DFT results

[GGA-PBEsol] ScInN2 [P3m1]: B_0 = 140 GPa
[r²SCAN] wurtzite ZnS [P63mc], +1.5% biaxial strain in the (0001) plane: mean atomic volume = 20 Å3/atom; vs measured: unstrained ZnS (P63mc): volume = 19.81 Å³/atom (diffraction)
[LDA] fcc calcium metal [No. 225]: B_0 = 19 GPa; vs measured: bulk modulus = 17.2 GPa (fcc, 298 K, annealed)
[AM05] hcp Sc [P63/mmc]: DOS within ~0.2 eV of E_F = 1.965 states/eV per atom, mean carrier speed at the Fermi energy = 2.326 10⁵ m/s
[GGA-PBEsol] tetragonal ZrAl [No. 123]: mean atomic volume = 19 Å3/atom
[PBEsol on HSE06 bands + SOC] ScAlN2 [R3m], -0.8% uniaxial strain along [1-100]: μ_n (directional avg., T = 300 K) = 34.34 cm2/V·s, electron mobility μ_e in the loading direction at T = 300 K = 27.52 cm2/V·s, average electron mobility perpendicular to the stress at 300 K = 37.76 cm2/V·s
[GGA-PBEsol] rhombohedral ZrSiC2 [No. 160]: heat of formation = 0.0 eV/atom
[GGA-PBE] cubic ZrW2 [No. 227], -1% (110) biaxial strain: calculated bandgap = 0.0 eV; vs measured: unstrained ZrW2 (Fd-3m): band gap = 0 eV (a metal, no gap)
[GGA-PBEsol] hexagonal CaPd5 [No. 191] (remark: without LO-TO splitting): maximum zone-center phonon frequency (no LO-TO splitting) = 280 cm⁻¹
[GGA-PBEsol] CaAlSiH [P3m1]: a-axis lattice constant = 4.121 Å, lattice constant c = 4.547 Å, crystallographic density D_x = 2.387 g/cc, average nearest-neighbor distance = 2.088 Å, shortest Al–X distance (X in the first shell) = 1.764 Å, longest Al–X distance (X = first-shell neighbor) = 1.764 Å; vs measured: a = 4.133, c = 4.761 Å (powder)
[PBE+SOC] trigonal MoTaC2 [No. 164], lattice fixed to that of MoVC2: calculated bandgap = 0.0 eV
[PET-OMat-S (machine-learned potential)] trigonal W2Ag [No. 164]: heat of formation = 0.6 eV/atom